Benchmark for KScS2 (R-3m)

Lattice constant a. Measurements give 3.811 Å (single crystal, single-crystal X-ray diffraction). Calculations give 3.827 Å with r²SCAN and 3.824 Å with HSE.

Volume. Measurements give 22.76 Å³/atom (292 K, diffraction). Calculations give 23.01 Å³/atom with HSE, 23.29 Å³/atom with GGA-PBE, 23.85 Å³/atom with MS-PBEl, 21.29 Å³/atom with PET-OMAD-S+D3(BJ) (machine-learned potential), 22.65 Å³/atom with r2SCAN+D3(BJ)-ATM, 22.9 Å³/atom with r2SCAN0, 22.26 Å³/atom with GGA-PBEsol, 22.51 Å³/atom with PET-MAD-S 1.6+D3(BJ) (machine-learned potential), 22.47 Å³/atom with SevenNet-0+D3(BJ) (machine-learned potential), 23 Å³/atom with r²SCAN, 22.68 Å³/atom with r2SCAN+rVV10, 22.24 Å³/atom with PET-OMAD-S (machine-learned potential), 22.41 Å³/atom with WC and 21.36 Å³/atom with DFT-LDA.

Lattice constant c. Experiment gives 21.719 Å (single crystal, single-crystal X-ray diffraction). Calculations give 21.8 Å with HSE and 21.77 Å with r²SCAN.